Simulation summary

Within r2SCAN+rVV10, rhombohedral manganese iron aluminum sulfide (Mn2Fe3AlS8) (R-3m, rhombohedral) is found to have an atomic volume of 18.1 Å^3/atom. Within PBEsol0, trigonal InGa5AsSb5 (P3m1, trigonal) (under uniaxial strain of +1.2% in the [0001] direction) is found to have a calculated energy gap of 1.08 eV. tetragonal Fe5B2Si (I4/mcm, tetragonal) (at 9 GPa) was studied in DFT-PBEsol, where its mean density of states in a window of roughly ±0.4 eV centred on EF equals 0.934 states/eV per atom, its spin polarization around the Fermi energy equals -39.14 % and its largest single-site spin moment (m_max) equals 1.751 Bohr magnetons. CoNi2Hg (P4/mmm) was studied in PBEsol+SOC, where its mean density of states in a window of roughly ±0.2 eV centred on EF equals 1.079 states/eV per atom, its largest single-site spin moment (m_max) equals 1.772 Bohr magnetons and its magnitude of the largest atomic orbital magnetic moment equals 0.086 Bohr magnetons. Within TPSS, tetragonal titanium molybdenum germanide (TiMo5Ge2) (P-4m2, tetragonal) is found to have a mean density of states in a window of roughly ±0.2 eV centred on EF of 0.471 states/eV per atom. Within DFT-r2SCAN, tetragonal Cr-Fe-Pt-Ni compound Cr4Fe2PtNi3 (P4mm, tetragonal) (remark: doubtful: it relaxed to a cell whose proportions differ from the given one's by over 8%) is found to have a formation energy per atom of 0.22 eV per atom. orthorhombic palladium sulfide (Pd3S) (Cmcm, orthorhombic) (under uniaxial strain of +1.5% in the [100] direction) was studied in DFT-r2SCAN, where its maximum first-shell S–neighbour separation r_max equals 2.426 angstrom and its mean ε_trans equals -0.747 %. In experiments on unstrained K2TeBr6 (Fm-3m), the volume is 34.47 Å³/atom (diffraction). cubic K2TeBr6 (under uniaxial strain of -1% in the [001] direction) was studied in DFT-r2SCAN, where its atomic volume equals 34.6 Å^3/atom. Ti2Ru2CoCuAl2 (P-4m2) was studied in DFT-PBEsol, where its single-crystal elastic constant C33 equals 274.4 GPa, its single-crystal elastic constant C44 equals 115.9 GPa, its ν (Hill average) equals 0.307, its polycrystalline longitudinal elastic wave velocity vl equals 6.522 km s⁻¹, its vt (polycrystal) equals 3.443 km s⁻¹ and its Debye temperature from elastic wave velocities equals 485.4 K. Within DFT-PBEsol, trigonal Sr-Mg-Zn-In compound SrMgZn2In2 (P-3m1, trigonal) is found to have an atomic volume of 23.0 Å^3/atom. Experiment gives MoC0.5 (alloy, β, hexagonal, P63/mmc) a band gap of 0 eV (a metal, no gap). tetragonal molybdenum carbide (Mo2C) (I4/mcm, tetragonal) was studied in DFT-HSE06, where its calculated energy gap equals 0.00 eV. orthorhombic Ni-Pd-In compound NiPd4In (Cmmm, orthorhombic) (at 1.5 GPa) was studied in r2SCAN+rVV10, where its magnetic moment equals 0.19 μB/atom. Within LDA (VWN), orthorhombic lead cadmium tin selenide (PbCd2SnSe4) (Pmmm, orthorhombic) is found to have a mean density of states in a window of roughly ±0.2 eV centred on EF of 0.174 states/eV per atom. rhombohedral Zr5C4O (R-3m, rhombohedral) was studied in DFT-r2SCAN, where its formation energy per atom equals -1.44 eV per atom. Mo3Rh4Co (Cmm2) was studied in DFT-PBEsol, where its mean density of states in a window of roughly ±0.2 eV centred on EF equals 1.097 states/eV per atom. triclinic Zn2Pb2AsP2Sb (P1, triclinic) was studied in DFT-HSE06 (remark: doubtful), where its calculated energy gap equals 0.23 eV.